Calculated properties

Crystal & Space group & Case & Functional & Result & lab value \\
\hline
LiTiRhPb & F-43m, No. 216 & - & PBEsol & heat of formation -0.43 eV atom⁻¹ & - \\
ScBiO3 & C2/m, No. 12 & - & r2SCAN & average volume per atom 14.3 Å3/atom & ScBiO3 (C2): volume = 13.73 Å³/atom (diffraction) \\
ReCrB2 & Amm2, No. 38 & - & r2SCAN+rVV10 & density of states N(E) averaged over approximately EF ± 0.2 eV 0.564 states/eV per atom; average Fermi velocity 4.511 10⁵ m/s & - \\
CdPt5P & P4/mmm, No. 123 & - & TM & density of states N(E) averaged over approximately EF ± 0.2 eV 0.433 states/eV per atom & - \\
Li3Sr3P2Sb & P-62m & - & HSE06 & calculated band gap 1.76 eV & - \\
K2SrSnTe4 & I-42m, No. 121 & -0.75% uniaxial strain parallel to [100] & LDA & strain energy Es 0.225 meV/atom; σ (uniaxial, tension positive) -0.265 GPa & - \\
Sr2AlNbO6 (strontium aluminum niobate) & Fm-3m, No. 225 & +0.5% biaxial strain parallel to (110) & PBEsol & calculated Eg^dir 3.011 eV & - \\
Ni2AgAl3 & P4/mmm, No. 123 & - & r2SCAN & ρab (phonon-limited, 300 K) 6.695 μΩ-cm; phonon-limited electrical resistivity ρc at 300 K 8.028 μΩ-cm; λep 0.306; conduction-electron mean free path at 300 K 16.97 nm & - \\